First-principles data

Crystal, Symmetry, Case, Theory, Remark, Compression modulus [GPa], experiment
orthorhombic In2GaN2As, "Imm2, orthorhombic", -, PET-OMAD-S (machine-learned potential), -, 101, -
B2NP, P-6m2, -, rev-vdW-DF2, -, 91, -
half-Heusler MgCuBi, -, -, DFT-PBEsol, -, 65, -
ZrNb4TaN6, P3m1, -, PET-OMat-S (machine-learned potential), -, 263, -
Zn4S2SeTe, P1, P1 order with 58% unlike pairs, PET-OMat-S (machine-learned potential), -, 57, -
rhombohedral Fe2PI, "R-3m, rhombohedral", -, PET-OMat-S (machine-learned potential), -, 42, -
hexagonal YSb, "P63/mmc, hexagonal", -, DFT-PBEsol, -, 64, YSb (Fm-3m): bulk modulus = 58 GPa (synchrotron powder X-ray diffraction under pressure)
monoclinic Ga2AlBN4, "Cm, monoclinic", -, PET-OMAD-S (machine-learned potential), -, 211, -
purple gold (AuAl2), -, -, SevenNet-0 (machine-learned potential), -, 107, -
face-centered cubic Ti, -, -, EAM (force field), -, 99, "Ti (P63/mmc): bulk modulus = 109.4 GPa (isothermal, piston-cylinder compression)"
cubic ZrN, "Fm-3m, cubic", in the unit cell of TiN, MACE-MPA-0 (machine-learned potential), -, 677, "unstrained ZrN (cubic rocksalt, Fm-3m): bulk modulus = 249 GPa"
monoclinic TaNbSi4, "P2, monoclinic", -, MACE-MPA-0 (machine-learned potential), -, 241, -
trigonal InGa3Se3S, "P3m1, trigonal", -, PET-OMat-S+D3(BJ) (machine-learned potential), -, 33, -
Eu3CdO4, Pm-3m, -, DFT-PBE, -, 95, -
rhombohedral CdSnO3, "R32, rhombohedral", -, PBE+D3(BJ), -, 144, CdSnO3 (phase not stated): bulk modulus = 185 GPa
rhombohedral CdI2, "R-3m, rhombohedral", -, SevenNet-0+D3(BJ) (machine-learned potential), -, 18, CdI2 (phase not stated): bulk modulus = 17.4 GPa
rhombohedral Nb7Pt6, "R-3m, rhombohedral", -, SevenNet-0 (machine-learned potential), -, 206, -
hexagonal Ta4Al3C6, "P63/mmc, hexagonal", -, MACE-MPA-0 (machine-learned potential), -, 270, -
LaGa2, P6/mmm, on the lattice of YGa2, PW91, -, 111, -
rhombohedral InB4N5, "R3m, rhombohedral", -, MACE-MPA-0 (machine-learned potential), doubtful: it relaxed to a cell whose proportions differ from the given one's by over 8%, 267, -
rhombohedral ScInN2, "R-3m, rhombohedral", -, DFT-PBE, -, 179, -
fcc Ir, Fm-3m, -, r2SCAN+rVV10, -, 388, bulk modulus = 355 GPa (fcc)
Ir2Ni6GeSi3, Pm, -, SevenNet-l3i5 (machine-learned potential), -, 180, -
monoclinic Hf3Nb3CN5, "P2/m, monoclinic", -, PET-MAD-S 1.6 (machine-learned potential), -, 232, -
cubic Eu3Ga, "Fm-3m, cubic", -, SevenNet-l3i5 (machine-learned potential), -, 24, -
wurtzite MgS, -, -, DFT-PBEsol, -, 58, "MgS (Fm-3m): bulk modulus = 78.9 GPa (powder, high-pressure equation of state)"
CuGaTe2, P4/mmm, -, DFT-PBEsol, -, 71, "CuGaTe2 (chalcopyrite, I-42d): bulk modulus = 44 GPa"
tetragonal CSi3, "P-4m2, tetragonal", -, MACE-MPA-0 (machine-learned potential), doubtful: it relaxed to a cell whose proportions differ from the given one's by over 8%, 110, -
rhombohedral NaLaS2, "R-3m, rhombohedral", pressure: 4.5 GPa, DFT-PBEsol, -, 61, -
orthorhombic Sn2Pb3CGe4, "Imm2, orthorhombic", -, PET-OMAD-S (machine-learned potential), -, 50, -
monoclinic Ga7P4As2Sb, "Cm, monoclinic", -, GFN1-xTB (tight binding), -, 63, -
orthorhombic VPt2Si3, "Pmc21, orthorhombic", -, MACE-MPA-0 (machine-learned potential), -, 173, -